| Compound | Symmetry | System | lab value | Theory | Remark | Result |
|---|---|---|---|---|---|---|
| NiSc2SnO6 | P-6m2 | - | - | r2SCAN | doubtful: it includes the strain energy of another functional's geometry | enthalpy of formation -2.51 eV per atom |
| Ti2N2O | Cmc2_1 | - | - | PBE | doubtful | mh* (harmonic average over directions) 1.850 m_0 |
| SiCO4 | P21 | +2.4% biaxial strain in the (010) plane, other dimensions held | - | PBE | - | theoretical energy band gap 6.21 eV |
| CuAl3 | P4/mmm | - | - | LAK | - | enthalpy of formation -0.08 eV per atom |
| MnFeIn4O8 | F-43m | - | - | PW91 | not the ground state | magnetization M 0.65 μB per atom |
| Pd2Ni2GeSi3 | Pm | - | - | PBEsol | - | theoretical energy band gap 0.00 eV |
| Ta2Ru2IrCo3 | C2/m | - | - | PBE | - | theoretical energy band gap 0.00 eV |
| ordered Hf0.5Zr0.5S2 | P2_1/m | - | - | PBEsol | - | incompressibility 83 GPa |
| Ga4Al4P7As | P3m1 | - | - | PBE+D3 | - | theoretical energy band gap 1.18 eV |
| ordered CdS0.5Se0.5 | P3m1 | - | - | Stillinger-Weber (force field) | - | shear modulus (VRH average) 35.89 GPa; VRH Young's modulus 89.05 GPa; C11 107.1 GPa; C12 34.47 GPa; C13 30.08 GPa; C33 111.5 GPa |
| CdHg3Se2Te2 | Pm | - | - | PET-OMAD-S (machine-learned potential) | - | average volume per atom 31.5 Å3/atom |
| cubic perovskite CsPbBr3 | - | - | CsPbBr3 (Pnma): hole mass 0.24 m_e (single crystal, angle-resolved photoelectron spectroscopy) | PBEsol+D3(BJ) | - | mh* (harmonic average over directions) 0.146 m_0 |